Formula & Space group & Method & Result & measured \\
\hline
tungsten thiotetrachloride (WSCl$_4$) & P$\bar{1}$ & r²SCAN+D3(BJ) & unit cell dimension a 6.044 Å; unit-cell edge length b 6.895 Å; unit cell dimension c 8.174 Å; mass density 3.857 g/cm³; mean nearest-neighbour distance 2.228 Å & a = 6.092 Å (single crystal, single-crystal X-ray diffraction, on the paper's own axes), density = 3.76 g/cm³ (single crystal, X-ray density, X-ray diffraction) \\
ordered Mn$_3$Si$_{0.5}$Ge$_{0.5}$C & I$\bar{4}$2m & r²SCAN & unit cell dimension a 5.242 Å; unit cell dimension c 8.351 Å; mass density 6.575 g/cm³; mean nearest-neighbour distance 2.069 Å; min. Si–1NN distance 2.440 Å; longest Si–X distance (X = first-shell neighbor) 2.621 Å & - \\